Cl2 I2 Mg1 Rb2 in I4/mmm, no. 139
functional: SevenNet-l3i5+D3(BJ) (machine-learned potential)
bulk modulus B0: 21 GPa

Cr2Rh5 intermetallic in C2/c, no. 15, (001) slab, 10.1 Å thick layer
functional: r2SCAN
remark: doubtful
surface energy σ: 1.99 J m-2

SrIn2P2 (strontium indium phosphide) in R-3m, no. 166
functional: PBEsol
ΔHf: -0.62 eV/atom

Ge1 Si11 in R3, no. 146, substitutional As impurity at the Ge site, 1 of 4 replaced
functional: vdW-DF2
remark: doubtful
substitution energy E_sub: 0.67 eV

Be2GeSiAs2P2 in P1
functional: MACE-MPA-0+D3(BJ) (machine-learned potential)
bulk modulus B0: 95 GPa

Co2 Ge1 Hf1 Si1 in Cmcm, no. 63
functional: HISS+SOC
electronic DOS in a window of about ±0.4 eV centered on the Fermi energy: 0.280 states/eV per atom

Y2ZnSb4 (yttrium zinc antimonide) in P-4m2, no. 115
functional: r2SCAN
cell parameter a: 4.283 Å
unit cell dimension c: 10.07 Å

C1 Mo1 N4 Nb4 in P3m1, no. 156, substitutional Ta impurity at the Nb site (site 2 of 4), 1 of 16 replaced
functional: r2SCAN+SOC
electronic DOS in a window of about ±0.4 eV centered on the Fermi energy: 0.167 states/eV per atom

As1 P3 in Pm, no. 6
functional: HSE06+D3(BJ)
remark: doubtful: the cells may differ in a second way, such as a distortion that only some of them made, so their differences needn't come from the stated change
calculated energy band gap: 0.00 eV

LaYRuCu in F-43m, (110) surface, 7.3 Å film
functional: PBEsol
surface energy σ: 1.12 J m-2

wolframite-type ScTaO4 in P2/c, no. 13, substitutional Pt impurity at the Sc site, with 25% platinum
functional: PBEsol
M_tot per cell: 0.969 Bohr magnetons
largest on-site spin moment: 0.473 Bohr magnetons

Pu2Pt2In in P4/mbm
functional: PBEsol+SOC
remark: not the ground state
electronic DOS in a window of about ±0.4 eV centered on the Fermi energy: 2.250 states/eV per atom
largest on-site spin moment: 4.522 Bohr magnetons
largest single-atom μ_orb (magnitude): 2.621 Bohr magnetons

S1 Si1 Y2 in I4_1/amd, no. 141, neutral missing Y atom, supercell size: 32 atoms
functional: HSE06
electronic DOS in a window of about ±0.4 eV centered on the Fermi energy: 0.306 states/eV per atom

Ga2Al3 intermetallic in R-3m, no. 166, (10-11) slab, 5.0 Å thick layer
functional: HISS
remark: doubtful
electronic DOS in a window of about ±0.2 eV centered on the Fermi energy: 0.295 states/eV per atom

Al5 Ga1 In2 S4 Te4 in Cm, no. 8
functional: rVV10
cell volume per atom: 27.9 Å³ per atom

Sr3Mg2Au3Sn in Amm2
functional: HSE12s
remark: doubtful
electronic DOS in a window of about ±0.2 eV centered on the Fermi energy: 0.511 states/eV per atom

CaCl2 (calcium chloride), film with its surfaces parallel to the (101) planes, approximately 14 Å thick
functional: r2SCAN
electron affinity: 1.81 eV

LiSrAs (lithium strontium arsenide) in Pnma, no. 62
functional: WC
cell volume per atom: 22.8 Å³ per atom
lab value: volume = 23.13 Å³/atom (295 K, diffraction)

MgZn3O4 (magnesium zinc oxide) in P2_1/m, no. 11, (010) slab, 7.5 Å thick layer
functional: HSE06
electron affinity: 3.83 eV

Au5Ag4Zn4 intermetallic in I4/m, no. 87, (110) slab, 21.3 Å thick layer
functional: PBEsol
electronic DOS in a window of about ±0.2 eV centered on the Fermi energy: 0.289 states/eV per atom

Sc3Zn2Ga intermetallic in P4/mmm, no. 123, (110) slab, 9.3 Å thick layer
functional: vdW-DF3-opt1
work function φ: 4.07 eV

Al4 As5 In3 Sb2 in Cm, no. 8, substitutional Cd impurity at the In site (site 2 of 3), 1 of 9 replaced
functional: r2SCAN
substitution energy E_sub: 0.94 eV

Sc4FeCo3 intermetallic in I4/mmm, no. 139
functional: OFR2
electronic DOS in a window of about ±0.4 eV centered on the Fermi energy: 0.706 states/eV per atom

SrS2 in C2/c, Cl substituting for S, 1 in 16
functional: PBEsol
remark: doubtful
M_tot per cell: 0.333 Bohr magnetons
largest on-site spin moment: 0.096 Bohr magnetons

InGaZnO4 (indium gallium zinc oxide) in Cm, no. 8
functional: SevenNet-l3i5 (machine-learned potential)
cell volume per atom: 12.2 Å³ per atom

SrBPO5 in P3121, neutral O vacancy (next to 1 P), 24-atom cell, from the pure elements
functional: MACE-MPA-0 (machine-learned potential)
E_f: 4.54 eV

Cd3 S5 Se3 Zn5 in Cm, no. 8, substitutional P impurity at the Se site (next to 2 Cd and 2 Zn), 1 of 6 replaced
functional: HSE06
substitution energy E_sub: 2.39 eV

CrIr4 intermetallic in I4/m, no. 87, (001) slab, 9.4 Å thick layer
functional: r2SCAN+rVV10
magnetic moment: 0.43 μB per atom

Mg3 S2 Se1 in Immm, no. 71
functional: HSE06
calculated energy band gap: 3.22 eV

Hf2MnFeIr2Al2 in P-4m2, In substituting for Ir (site 1 of 2), 1 in 8
functional: r2SCAN
remark: doubtful
substitution energy E_sub: 3.18 eV

Na2LiRhH6 (sodium lithium rhodium hydride) in Fm-3m, no. 225
functional: HSE06
calculated width of the largest electronic gap close to EF: 4.186 eV
calculated HOMO-LUMO gap: 4.186 eV

CaPd2NiGa4 intermetallic in R-3m, no. 166, substitutional Co impurity at the Pd site, 1 of 8 replaced
functional: PBEsol
substitution energy E_sub: 0.76 eV